DFT results

Q: What does SevenNet-l3i5 (machine-learned potential) give for CrCs2F6 (Fm-3m)?
A: The volume per atom is 21.5 Å3/atom.
When CrCs2F6 (Fm-3m) is measured, the volume is 20.40 Å³/atom (diffraction).